| Formula | Symmetry | System | Theory | Remark | Result | experiment |
|---|---|---|---|---|---|---|
| Mg2CdZnO4 | R-3m, #166 | at 5 gigapascals | r2SCANh | - | calculated Eg (direct) 3.402 eV | - |
| TiTaGaC | P-3m1, #164 | biaxially strained by -1.5% in the (0001) plane | HSE | - | electronic density of states near the Fermi level (within about 0.2 eV) 0.216 states/eV per atom; energy relative to the unstrained structure 8.169 meV per atom; mean in-plane stress (negative in compression) -6.617 GPa | - |
| VPt | P4/nmm, #129 | - | r²SCAN | doubtful | cell length c 5.748 Å | - |
| Hf2RuRh | Fm-3m | - | HSE | doubtful: it includes the strain energy of another functional's geometry | enthalpy of formation -0.96 eV/atom | - |
| Zr2Ni2Sn | Cmmm, #65 | biaxially strained by +1.5% in the (010) plane | HSE | - | calculated band-gap energy 0.00 eV | - |
| BeNaAgSiSe4 | I-4, #82 | - | PET-OMat-S (machine-learned potential) | - | bulk modulus 44 GPa | - |
| CoCu5 | P4/mmm, #123 | under uniaxial strain of +2.25% in the [001] direction | optB88-vdW | - | calculated band-gap energy 0.00 eV | - |
| Ta5Nb3 | P4/mmm, #123 | - | PET-OMAD-S (machine-learned potential) | - | single-crystal elastic constant C44 20.46 GPa; polycrystalline Poisson's ratio ν (Hill average) 0.438; polycrystalline longitudinal sound velocity 3.711 km s⁻¹; polycrystalline transverse sound velocity 1.233 km s⁻¹; ΘD (elastic) 160.6 K | - |
| AgRh3Cu6 | Pm, #6 | - | GGA-PBEsol | - | ρ_calc 10.43 g/cm³; average nearest-neighbour interatomic distance 2.535 Å; a-axis lattice constant 4.593 Å; lattice constant b 2.634 Å; cell length c 10.61 Å; lattice parameter β (conventional cell) 98.53 deg | - |
| ZnSiPSb | I2_12_12_1, #24 | - | HSE | - | ρ_calc 4.432 g/cm³; average nearest-neighbour interatomic distance 2.397 Å; a-axis lattice constant 5.673 Å; lattice constant b 5.785 Å; cell length c 11.24 Å; average nearest-neighbor distance around Sb (CN = 4) 2.569 Å | - |
| MgNaAgSnS4 | I-4 | +2.4% uniaxial strain along [001], other dimensions held | GGA-PBEsol | - | calculated band-gap energy 1.31 eV | - |
| SrTiF6 | Fm-3m, #225 | - | LAK | doubtful: it includes the strain energy of another functional's geometry | enthalpy of formation -3.97 eV/atom | - |
| CdZn3Se4 | P-43m, #215 | - | MACE-MPA-0+D3(BJ) (machine-learned potential) | - | enthalpy of formation -0.65 eV/atom | - |
| CdMgZn3S2Te3 | Cm, #8 | - | r²SCAN | - | ω_max(Γ) of the simulation cell 333.9 cm^-1; mixing energy relative to CdZn4S2Te3 and CdMg4S2Te3 in the Cm structure -26.84 meV per atom | - |
| ScAgNiSn | F-43m, #216 | - | HSE | - | enthalpy of formation -0.43 eV/atom | - |
| Cs2O8IBr | I-4m2, #119 | biaxially strained by +0.5% in the (001) plane | r²SCAN | without LO-TO splitting | highest Γ-point phonon frequency 890 cm^-1 | - |
| ZnCdAt4 | P222_1, #17 | - | HSE | - | calculated Eg (direct) 2.673 eV | - |
| Fr2CaH4 | I4/mmm | - | HSE | doubtful: it includes the strain energy of another functional's geometry | enthalpy of formation -0.33 eV/atom | - |
| TiSi | P4/mmm | - | OFR2 | - | enthalpy of formation 0.07 eV/atom | TiSi (Pnma): formation enthalpy -145 kJ/mol (direct reaction calorimetry) |
| Ag3Zn2 | C2/m | - | r²SCAN | - | electronic density of states near the Fermi level (within about 0.4 eV) 0.249 states/eV per atom; ω_max(Γ) of the simulation cell 182.9 cm^-1 | - |
| NaHf2N3 | P-3m1 | +1% biaxial strain in the (0001) plane | vdW-DF3-opt2 | without LO-TO splitting | highest Γ-point phonon frequency 623 cm^-1 | - |
| TiPd7 | Fm-3m, #225 | biaxially strained by +1.5% in the (001) plane | r2SCAN+SOC | - | volume per atom 15.0 A^3/atom | - |
| In5Ga2As7 | I-4m2, #119 | - | r2SCAN+D3(BJ) | - | enthalpy of formation -0.37 eV/atom | - |
| CaPd3Au2 | P6/mmm, #191 | - | GGA-PBEsol | without LO-TO splitting | highest Γ-point phonon frequency 262 cm^-1 | - |